Compound	Space group	Case	Method	Mean atomic volume [Å^3/atom]	experimental value
In$_{2}$Au	Pnma, orthorhombic	+1% (010) biaxial strain	PET-MAD-S 1.6 (machine-learned potential)	22.7	unstrained In2Au (Fm-3m): volume 22.91 Å³/atom (diffraction)
CoFeAs	F-43m	-	WC	13.0	-
HgSiSe	P3m1, trigonal	2 GPa	MS-PBEl	21.5	-
PtN2O2	R-3m	-2.4% uniaxial strain along [1-100]	r²SCAN+D3(BJ)	13.3	-